Simulation summary

r²SCAN run on WNi₉Ga₂ (P4/mmm, #123) finished: volume = 11.2 Å³/atom
r²SCAN run on Y2MoMnSi2C (Cm) finished: volume = 16.9 Å³/atom
r2SCAN+rVV10 run on Ba₂Ag₃SnBi₄ (P4̄m2, #115) finished: volume = 30.5 Å³/atom
r²SCAN run on MgPt8In2 (Immm) finished: volume = 16.8 Å³/atom
r²SCAN run on Bi₅TiNbWO₁₅ (C2, #5) finished: volume = 13.6 Å³/atom
r²SCAN run on Tl₂SeO₄ (P2₁2₁2₁, #19) finished: volume = 19.0 Å³/atom [expt.: Tl2SeO4 (Pnma): volume 18.84 Å³/atom (291 K, diffraction)]
r²SCAN run on HfNb₂Al (P2₁/m, #11) finished: volume = 18.7 Å³/atom
r2SCAN+rVV10 run on Al₂Se₂S (Imm2, #44) finished: volume = 23.8 Å³/atom